Calculated properties

Q: What does r2SCAN+rVV10 give for a two-dimensional crystal of Si2CO2 (I-4m2) (1 layer) (remark: doubtful: it includes the strain energy of another functional's geometry)?
A: The formation energy is -1.72 eV/atom.

Task: estimate the MACE-MPA-0 (machine-learned potential) result for HfTiSn2S8 (C2/m).
Answer: formation energy -0.87 eV/atom

Q: What does r2SCAN meta-GGA give for LiSrSbS3 (P21/c) (remark: doubtful: it includes the strain energy of another functional's geometry)?
A: The formation energy is -1.36 eV/atom.

Q: What does MACE-MPA-0+D3(BJ) (machine-learned potential) give for BiAlS3 (P3m1)?
A: The formation energy is -0.72 eV/atom.

Q: What does MACE-MPA-0 (machine-learned potential) give for γ′-TaCo3?
A: The formation energy is -0.24 eV/atom.

Task: estimate the DFT (PBEsol) result for a two-dimensional crystal of Al3BN4.
Answer: formation energy -0.82 eV/atom

Q: What does DFT (PBEsol) give for Zr2TiSi3O12 (P2)?
A: The formation energy is -3.02 eV/atom.

Experiment gives RuAl (Pm-3m) a formation enthalpy of -124 kJ/mol (give or take 0.017, by direct synthesis calorimetry).
Q: What does PET-OMat-S (machine-learned potential) give for CsCl-type RuAl?
A: The formation energy is -0.63 eV/atom.

Q: What does PET-OMat-S+D3(BJ) (machine-learned potential) give for a sheet of InGaSeTe (Cm) (1 layer)?
A: The formation energy is -0.31 eV/atom.

When MgTiO3 (R-3) is measured, the formation enthalpy is -1573.6 kJ/mol.
Q: What does r2SCAN meta-GGA give for geikielite (MgTiO3) (R-3) (remark: doubtful: it includes the strain energy of another functional's geometry)?
A: The formation energy is -3.28 eV/atom.

Q: What does DFT-LDA give for TiTaCoAl3 (Amm2) (remark: doubtful: it includes the strain energy of another functional's geometry)?
A: The formation energy is -0.37 eV/atom.

Q: What does PBE+D3(BJ) give for ZrSnN2Cl2 (C2/m)?
A: The formation energy is -1.09 eV/atom.

Q: What does rVV10 give for ScAlInGaO6 (R3)?
A: The formation energy is -2.63 eV/atom.

Task: estimate the PET-MAD-S 1.6 (machine-learned potential) result for Sn3Ge2C3 (Cmm2).
Answer: formation energy 0.75 eV/atom

Task: estimate the MACE-MPA-0 (machine-learned potential) result for TiVSiGe (Pmm2).
Answer: formation energy -0.30 eV/atom

Task: estimate the optB86b-vdW result for W2MoS3Se3 (Cm) (remark: doubtful: it includes the strain energy of another functional's geometry).
Answer: formation energy -0.79 eV/atom